Calculated properties

Formula & Space group & System & Theory & Remark & Result & measured \\
\hline
Ca2PtNi3 & #166 & - & PET-OMat-S (machine-learned potential) & - & C44 46.67 GPa; νH 0.297; longitudinal wave velocity of the polycrystalline aggregate 4.654 km s⁻¹; polycrystalline transverse sound velocity 2.499 km s⁻¹; θD from the mean sound velocity 327.7 K & - \\
γ-CuBr & - & under an applied pressure of 1 GPa & DFT (PBEsol) & - & νH 0.406; longitudinal wave velocity of the polycrystalline aggregate 3.707 km s⁻¹; polycrystalline transverse sound velocity 1.478 km s⁻¹; θD from the mean sound velocity 179.4 K & CuBr (F-43m) at ambient pressure: longitudinal speed of sound = 3.33 km/s (single crystal, low temperature, resonant Brillouin scattering), Debye temperature = 161 K (single crystal, calorimetric, adiabatic calorimetry from 5 K) \\
Zr3NbAl2C2 & #156 & - & PET-OMat-S (machine-learned potential) & - & cell volume per atom 16.7 Å3/atom & - \\
B2NP & P-4m2 & at 2 GPa & TPSSh & - & cell volume per atom 8.6 Å3/atom & - \\
CaLaPdAu & Amm2 & - & DFT (PBEsol) & - & density of electronic states g(E) within roughly 0.2 eV on either side of the Fermi level 0.654 states/eV per atom; average band velocity magnitude at EF 4.299 10⁵ m/s; Hill-averaged shear modulus GH 22.54 GPa; VRH Young's modulus 60.58 GPa; unscreened plasma energy averaged over polarisation directions 3.961 eV; product of resistivity and electron mean free path, averaged over directions 15.82 10⁻¹⁶ Ω m² & - \\
SrPbCdO2ICl & #8 & - & RS-DDH & - & calculated min. direct gap 4.588 eV & - \\
YAuSTe & #166 & - & DFT (PBEsol) & - & direction-averaged hole mass mh (harmonic mean) 0.759 m_e; Hill-averaged shear modulus GH 13.48 GPa; VRH Young's modulus 38.03 GPa; C11 93.79 GPa; C12 70.98 GPa & - \\
Nb2PdSi2 & #71 & uniaxial strain ε = -0.75% along [100] & PET-OMat-S (machine-learned potential) & without LO-TO splitting & ω_max(Γ) 477 cm^-1 & - \\
Cu4Zn2Si2Se5S3 & #1 & strained +6.75% in shear between [001] and [100] & GW (G₀W₀@HSE06) & - & calculated min. direct gap 2.140 eV & - \\
Mg4ZnO5 & #166 & under an applied pressure of 6 GPa & rigid-ion Morse (force field) & - & cell volume per atom 9.1 Å3/atom & - \\
Rb3NbSe4 & #217 & - & r²SCAN-L & - & cell volume per atom 35.6 Å3/atom & - \\
CdSnTe2 & #166 & - & mBEEF & doubtful: it includes the strain energy of another functional's geometry & enthalpy of formation -0.27 eV/atom & - \\
MgV2S6 & #12 & - & DFT (r2SCAN) & - & mean nearest-neighbour (NN) separation for sulfur 2.175 Å & - \\
MgSc3Ag2 & #123 & - & hybrid DFT (HSE06) & - & incompressibility 66 GPa & - \\
CsRbO2 & #44 & - & DFT-LDA & - & enthalpy of formation -1.51 eV/atom & - \\
Ca4ZnCuO6 & C2/m & - & DFT (PBEsol) & without LO-TO splitting & ω_max(Γ) 666 cm^-1 & - \\
ZrPt2Ag & #123 & - & PET-OMat-S (machine-learned potential) & - & softest optical mode frequency at q = 0 (negative if unstable) 94.89 cm^-1 & - \\
Sc3Se2Te2 & C2/m & - & hybrid DFT (HSE06) & without LO-TO splitting & ω_max(Γ) 265 cm^-1 & - \\
ScGaCO & #166 & - & MS0 & - & electron effective mass m* 0.70 m_e & - \\
La2WN4 & #70 & - & DFT (PBEsol) & - & cell volume per atom 16.6 Å3/atom & - \\
MgMoCu2 & P4/mmm & - & BLYP & - & enthalpy of formation 0.07 eV/atom & - \\
Mg5Gd & #10 & - & DFT (PBEsol) & - & density of electronic states g(E) within roughly 0.4 eV on either side of the Fermi level 1.091 states/eV per atom; spin polarization P close to the Fermi level -41.38 %; highest zone-center phonon frequency of the computed cell 238.9 cm^-1; maximum atom-resolved spin moment 7.241 μB & - \\
CdHg3Te4 & #215 & - & PBEsol+D3(BJ) & doubtful: it includes the strain energy of another functional's geometry & mixing enthalpy with respect to F-43m CdTe and F-43m HgTe 2.978 meV/atom & - \\
Sc2S3 & C2/c & - & DFT (r2SCAN) & - & incompressibility 65 GPa & - \\